Ga3P2As (space group P3m1), (11-20) surface, 3.9 Å film by GGA-PBE => ionization potential 5.46 eV
GeSiO4 (space group C2221), (110) surface, 15.2 Å film by GGA-PBE => ionization potential 8.22 eV
zinc-blende cadmium(II) sulfide, (110) facet, t_film = 6.2 Å by GGA-PBEsol => ionization potential 5.87 eV [expt.: CdS (phase not stated): ionisation energy = 6.7 eV (single crystal, (110) face, 1x1 surface)]
alpha-cadmium(II) sulfate (space group Pmn21, no. 31), (100) facet, t_film = 13.0 Å by GGA-PBEsol => ionization potential 7.65 eV
CdCl2 (cadmium(II) chloride) (space group R-3m, no. 166), isolated sheet, 3-layer slab by r²SCAN+D4 => ionization potential 8.33 eV
BiSbSe3 (space group R3m, no. 160), isolated sheet, thickness 1 layer by PBE+D3 (remark: doubtful) => ionization potential 5.61 eV
Hg2SSe (space group Cm, no. 8), (010) facet, t_film = 4.3 Å by GGA-PBE => ionization potential 5.42 eV
sinoite (disilicon dinitride oxide), (110) facet, t_film = 4.7 Å by GGA-PBEsol => ionization potential 6.82 eV
MnBi2Te4 (space group R-3m, no. 166), isolated sheet, thickness 1 layer by optB88-vdW => ionization potential 4.79 eV
tetragonal rutile stannic oxide, (001) facet, t_film = 9.7 Å by r²SCAN+D3(BJ) => ionization potential 6.82 eV [expt.: SnO2 (rutile, P42/mnm): ionisation energy = 8.5 eV]
ZrSnS4 (space group Imma, no. 74), (110) facet, t_film = 5.1 Å by LDA => ionization potential 6.16 eV
Ge (space group Ia-3), (110) surface, 4.9 Å film, hydrogen-capped by GGA-PBEsol => ionization potential 4.83 eV
gray arsenic, isolated sheet, thickness 1 layer by LDA => ionization potential 5.45 eV
WMoSe4 (space group Pmmn, no. 59), isolated sheet, thickness 1 layer by r²SCAN+D3(BJ) => ionization potential 5.43 eV
chalcostibite copper antimony disulfide, (010) facet, t_film = 9.6 Å by HSE => ionization potential 5.73 eV [expt.: CuSbS2 (Pnma): ionisation energy = 4.98 eV (thermally treated, after in vacuo surface cleaning, residual Na and oxide, XPS)]
SiO2 (silicon dioxide), film, in (10-10) orientation,, ~7 Å thick, outermost O replaced by S by GGA-PBEsol => ionization potential 6.58 eV